Crystal & Space group & System & measured & Theory & Result \\
\hline
rock salt scandium monoarsenide & Fm-3m & - & volume = 20.39 Å³/atom (diffraction) & r²SCAN+rVV10 & volume 20.3 Å³ per atom \\
trigonal Fe$_5$Si & P-3m1 & - & - & r2SCAN & net moment 2.08 μB per atom \\
monoclinic MoNb$_2$Ti$_3$ & P2$_1$/m & (10-1) surface & - & r2SCAN & surface energy 2.16 J/m² \\
CaCr2Se4 & P2/m & - & - & r2SCAN & shear modulus 35 GPa; Young's modulus 88 GPa \\